crystal & space group & lab value & theory & formation energy per atom [eV/atom] \\
\hline
Ag$_2$Ca & Imma & formation enthalpy -72 kJ/mol, or -0.25 eV per atom (by solution calorimetry) & r²SCAN & -0.28 \\